Calculated properties

formula & space group & method & remark & heat of formation [eV per atom] & measured \\
\hline
Ti3Pt2NiGe3 & Imm2 & DFT (PBEsol) & - & -0.83 & - \\
Mg4ZrZn5 & P4/mmm & PET-OMat-S (machine-learned potential) & - & -0.13 & - \\
Hf1 Sc1 Zn2 & P4/mmm, tetragonal & optB88-vdW & doubtful: it includes the strain energy of another functional's geometry & -0.26 & - \\
Mg1 P2 Pd5 Y1 & P4/mmm, tetragonal & r2SCAN meta-GGA & - & -0.91 & - \\
K1 Mn1 O4 & Pnma, orthorhombic & DFT (PBEsol) & - & -1.57 & formation enthalpy = -837.2 kJ/mol (298.15 K) \\
BaCaCdSb2 & Cmc21 & PET-OMat-S (machine-learned potential) & - & -0.87 & - \\
Au6 Ge1 Sr1 & R$\bar{3}$m, rhombohedral & HSE06 hybrid DFT & doubtful: it includes the strain energy of another functional's geometry & -0.23 & - \\
Ni3 Ta1 & R$\bar{3}$m, rhombohedral & HSE06 hybrid DFT & doubtful: it includes the strain energy of another functional's geometry & -0.25 & - \\
As5 Ga3 In3 P1 & R3, rhombohedral & PET-OMat-S (machine-learned potential) & - & -0.25 & - \\
Cu1 Pd2 Pt1 & Cmcm, orthorhombic & r²SCAN+rVV10 & doubtful: it includes the strain energy of another functional's geometry & -0.06 & - \\
H2 I4 La1 Sc1 & C2/m, monoclinic & rVV10 & - & -1.39 & - \\
ordered Sr$_{0.8}$Ca$_{0.2}$S & I4/mmm, tetragonal & optB88-vdW & doubtful: it includes the strain energy of another functional's geometry & -2.45 & - \\
F1 H7 Lu8 O8 & R3m, rhombohedral & SevenNet-l3i5 (machine-learned potential) & - & -2.51 & - \\
Ba1 Cl1 N3 & P2$_{1}$/m, monoclinic & LAK & doubtful: it includes the strain energy of another functional's geometry & -1.16 & - \\
ordered Hf$_{0.25}$Zr$_{0.75}$S$_{2}$ & R$\bar{3}$m, rhombohedral & rev-vdW-DF2 & - & -1.71 & - \\
Mn1 Ni3 Se4 & P$\bar{4}$3m, cubic & DFT-LDA & doubtful: it includes the strain energy of another functional's geometry & -0.31 & - \\
O6 Ta2 V1 & P$\bar{3}$1m, trigonal & HSE06 hybrid DFT & doubtful: it includes the strain energy of another functional's geometry & -2.84 & - \\
Cd1 Hg2 S1 Se2 & Cmc2$_{1}$, orthorhombic & r²SCAN+SOC & doubtful: it includes the strain energy of another functional's geometry & -0.44 & - \\
Mg1 Pb1 Sn1 Te4 Zn1 & P2/m, monoclinic & PET-OMAD-S (machine-learned potential) & - & -0.40 & - \\
Ag1 Al1 Cd2 S4 & I$\bar{4}$2m, tetragonal & r²SCAN+D3(BJ)-ATM & - & -0.91 & - \\
Bi1 La2 Mg2 O1 Sb1 & Cmcm, orthorhombic & DFT (PBEsol) & - & -1.33 & - \\
Al4 Ir2 Ni1 Ru1 & P4mm, tetragonal & MACE-MPA-0 (machine-learned potential) & - & -0.83 & - \\
gamma-CsPbI$_{3}$ & - & DFT (PBEsol) & - & -1.22 & formation enthalpy = -538.9 kJ/mol (solution calorimetry in DMSO) \\
Al3 Cu3 Se8 Si1 & P$\bar{4}$, tetragonal & AM05 & doubtful: it includes the strain energy of another functional's geometry & -0.55 & - \\